First-principles data

Within r2SCAN+rVV10, trigonal BaSc2Hf4Se12 (space group P-31m, trigonal) (element: Se) is found to have an energy to create one selenium vacancy on a crystal facet of 4.16 eV.

Within DFT (r2SCAN), hexagonal CaOs2 (space group P63/mmc, hexagonal) is found to have a total magnetic moment per atom of 0.00 μB per atom.

Within hybrid DFT (HSE06), monoclinic NaCuP2O6 (space group C2/c, monoclinic) is found to have a calculated bandgap energy of 4.02 eV.

Within r2SCAN+U, monoclinic KFeO2 (space group C2/c, monoclinic) is found to have a maximum magnetic moment on an individual atom of 3.67 μB, a saturation magnetisation μ_0M_s of 0.00 T and an energy change from FM to the most stable non-FM ordering of -109 meV per magnetic atom. Measurements on KFeO2 (Pbca) find an ordered moment of 3.91 μB (for Fe, neutron powder diffraction).